Calculated properties

Cs$_{2}$Zn$_{3}$Se$_{4}$ (Ibam, no. 72) by r²SCAN+rVV10 → formation energy -1.11 eV/atom
NaSc₂₇Sb₆N₂₄ (P31m, trigonal), face: (2 -1 8) by DFT-PBEsol → share of the equilibrium shape on {2−18} 35 %
KLaS2 (R-3m) by r²SCAN+rVV10 → calculated band gap 2.95 eV; vs experiment: KLaS2 (R-3m): optical gap = 3.82 eV (at room temperature, from the photoluminescence excitation spectrum, on a lightly Eu-doped single crystal)
Rb2CaHfO4 (Pbcm), (001) surface by band alignment in G0W0 (on r²SCAN's bands) → ionisation energy by G0W0 at the most stable face 2.81 eV, electron affinity by G0W0 -3.68 eV
Y$_{7}$Ni$_{22}$(1 1 1) surface (Fm-3m, no. 225) by DFT-r2SCAN → surface energy 1.89 J/m2
YSc$_{2}$Ru$_{5}$Si (R-3m, no. 166) by DFT-r2SCAN → volume 16.4 Å³/atom
ordered Ge$_{0.5}$Si$_{0.5}$ (P-3m1, no. 164) by DFT-HSE06 → calculated least direct gap 0.76 eV, calculated band gap with spin-orbit coupling 0.65 eV; vs experiment: Ge0.5Si0.5 (alloy, amorphous): optical gap = 1.43 eV (film, hydrogenated a-Si,Ge:H, about 50 at.% Ge, magnetron sputtered, Tauc plot)
RhAl (Pnma, no. 62) by DFT-r2SCAN → volume 14.4 Å³/atom
CoNi (R-3m, no. 166) by DFT-r2SCAN → density 9.22 g/cm³, energy above competing phases 35 meV/atom, cohesive energy 4.68 eV/atom, states at Fermi level 0.91 per eV per atom
zinc-blende CdTe (F-43m), Sb on Te's site by r²SCAN+rVV10, against HSE06's band edges → defect's acceptor level, above the valence-band top 0.52 eV, defect's deepest level, from the nearer band edge 0.52 eV, peak energy of the acceptor's emission 0.87 eV, defect's classical barrier to capture 1.02 eV
tetragonal LiMnO$_{2}$ (I4$_{1}$/amd, no. 141), ion: Li, by: vacancy, directions: 3 by a search for hops corrected in HSE06 (with a learned potential, which alone relaxed some or all structures) → migration barrier for Li by vacancies in all three directions, by HSE06 0.24 eV
wolframite-type MgMoO$_{4}$ (P2/c, no. 13) by r²SCAN+U → volume 10.9 Å³/atom; vs experiment: MgMoO4 (C2/m): volume = 13.23 Å³/atom (293 K, diffraction)
Ir$_{2}$CuP$_{2}$Br (I4/mmm, no. 139) by DFT-r2SCAN → density 8.96 g/cm³, energy above competing phases 83 meV/atom, cohesive energy 4.85 eV/atom, states at Fermi level 0.37 per eV per atom
V$_{48}$Ga$_{15}$BC$_{15}$N(1 0 1) surface (P1, no. 1) by DFT-r2SCAN → surface energy 2.24 J/m2
CsKPd(1 0 0) surface (Pnma, no. 62) by DFT-r2SCAN → surface energy 0.20 J/m2
La$_{9}$B$_{3}$C$_{6}$I$_{5}$ (Pmmn, no. 59) by DFT-r2SCAN → bulk modulus 51 GPa
NbSe (I41md), (116) surface by r²SCAN+rVV10 → surface energy 1.01 J/m2
TaMoC (P4/nmm, no. 129) by DFT-r2SCAN → net magnetic moment 0.00 μB/atom
Ni$_{4}$ZnGa$_{3}$ (Cmmm, no. 65) by DFT-r2SCAN → shear modulus 47 GPa, Young's modulus 130 GPa
Ca$_{15}$Mg$_{6}$Sb$_{4}$As$_{2}$S$_{12}$ (C2/m, no. 12) by DFT-HSE06 → calculated band gap 2.02 eV
CsY$_{2}$Au$_{6}$ (P6/mmm, no. 191) by DFT-r2SCAN → volume 25.9 Å³/atom
SmRh$_{2}$Ge$_{2}$(1 0 0) surface (P4/nmm, no. 129) by DFT-r2SCAN → surface energy 1.38 J/m2
CsLuSi$_{4}$Te$_{10}$ (I-4, no. 82), substitutional B impurity at the Si site (B$_\text{Si}$) by r²SCAN, against HSE06's band edges → defect's donor level, below the conduction-band bottom 1.93 eV, defect's acceptor level, above the valence-band top 0.85 eV, defect's deepest level, from the nearer band edge 0.85 eV
Mn$_{3}$Pd$_{2}$Ge$_{4}$ (Pm, no. 6) by DFT-r2SCAN → largest atomic moment 4.10 μB, magnetisation 0.00 T, size of the spin polarisation at Fermi level 0.00 %, lead of parallel spins over the best other order -6.5 meV per magnetic atom